When Cu2HgGeSe2Te2 [Fmm2] is calculated with r2SCAN (remark: without LO-TO splitting), the maximum zone-center phonon frequency (no LO-TO splitting) is 242 cm⁻¹. When In2Ga2S3Se [R3m] (+2% biaxial strain in the (0001) plane) is calculated with HSE06+D3(BJ) (remark: without LO-TO splitting), the maximum zone-center phonon frequency (no LO-TO splitting) is 323 cm⁻¹. We ran PBEsol on orthorhombic NiGe [Pnma] (+1.6% biaxial strain in the (010) plane, other dimensions held) (remark: without LO-TO splitting) and found that its maximum zone-center phonon frequency (no LO-TO splitting) is 264 cm⁻¹. When InGaN2 [P3m1] (at 6 GPa) is calculated with r2SCAN (remark: without LO-TO splitting), the maximum zone-center phonon frequency (no LO-TO splitting) is 694 cm⁻¹. When InGa3P3Sb [R3m] (+0.5% biaxial strain in the (0001) plane) is calculated with SevenNet-0 (machine-learned potential) (remark: without LO-TO splitting), the maximum zone-center phonon frequency (no LO-TO splitting) is 344 cm⁻¹. We ran rVV10 on W3TiSe4Te4 [Pmm2] (remark: without LO-TO splitting) and found that its maximum zone-center phonon frequency (no LO-TO splitting) is 278 cm⁻¹. When CsLiZnF6 [P312] (on the lattice of CsLiHgF6) is calculated with PET-MAD-S 1.6 (machine-learned potential) (remark: without LO-TO splitting), the maximum zone-center phonon frequency (no LO-TO splitting) is 458 cm⁻¹. When CsKPdO2 [C2/m] (on the lattice of KRbPdO2) is calculated with HSE06 (remark: without LO-TO splitting), the maximum zone-center phonon frequency (no LO-TO splitting) is 552 cm⁻¹. When Cd3ZnSTe3 [R3m] (+1.5% biaxial strain in the (11-20) plane) is calculated with Stillinger-Weber (force field) (remark: without LO-TO splitting), the maximum zone-center phonon frequency (no LO-TO splitting) is 338 cm⁻¹. We ran PBEsol on Co3Cu [P4/mmm] (remark: without LO-TO splitting) and found that its maximum zone-center phonon frequency (no LO-TO splitting) is 268 cm⁻¹. We ran r2SCAN on CoCu2In2 [P3m1] (at 16 GPa) (remark: doubtful; without LO-TO splitting) and found that its maximum zone-center phonon frequency (no LO-TO splitting) is 259 cm⁻¹. When OsPdP [F-43m] is calculated with PBEsol (remark: without LO-TO splitting), the maximum zone-center phonon frequency (no LO-TO splitting) is 344 cm⁻¹. When AlIn3NP3 [Cm] (+1.2% shear strain between [100] and [010]) is calculated with GFN1-xTB (tight binding) (remark: without LO-TO splitting), the maximum zone-center phonon frequency (no LO-TO splitting) is 525 cm⁻¹. When B2 PdAl is calculated with r2SCAN (remark: without LO-TO splitting), the maximum zone-center phonon frequency (no LO-TO splitting) is 238 cm⁻¹. When rhombohedral LaCuO3 is calculated with r2SCAN (remark: without LO-TO splitting), the maximum zone-center phonon frequency (no LO-TO splitting) is 592 cm⁻¹. When ScVO4 [P2/c] is calculated with r2SCAN (remark: without LO-TO splitting), the maximum zone-center phonon frequency (no LO-TO splitting) is 864 cm⁻¹. When ScVO4 (I41/a) is measured, the highest zone-centre phonon is 826.1 cm⁻¹ (powder, Raman). We ran PBEsol on PtNi4 [I4/m] (-4.5% uniaxial strain along [110]) (remark: without LO-TO splitting) and found that its maximum zone-center phonon frequency (no LO-TO splitting) is 286 cm⁻¹. We ran rVV10 on TiZrSnSe6 [R3] (remark: without LO-TO splitting) and found that its maximum zone-center phonon frequency (no LO-TO splitting) is 242 cm⁻¹. When Ga4NP2As [I-42m] (+3.6% shear strain between [110] and [001]) is calculated with PBEsol (remark: without LO-TO splitting), the maximum zone-center phonon frequency (no LO-TO splitting) is 544 cm⁻¹. We ran PET-MAD-S 1.6 (machine-learned potential) on HfZrN2 [P63/mmc] (remark: without LO-TO splitting) and found that its maximum zone-center phonon frequency (no LO-TO splitting) is 602 cm⁻¹. When NiAgIn4 [P4/mmm] is calculated with r2SCAN (remark: without LO-TO splitting), the maximum zone-center phonon frequency (no LO-TO splitting) is 185 cm⁻¹. When Al3ScO6 [R-3] is calculated with PBEsol (remark: without LO-TO splitting), the maximum zone-center phonon frequency (no LO-TO splitting) is 785 cm⁻¹. We ran r2SCAN on HgIn4As4Se [R3m] (remark: without LO-TO splitting) and found that its maximum zone-center phonon frequency (no LO-TO splitting) is 224 cm⁻¹. We ran GFN1-xTB (tight binding) on LiAg3I4 [I-42m] (remark: without LO-TO splitting) and found that its maximum zone-center phonon frequency (no LO-TO splitting) is 352 cm⁻¹.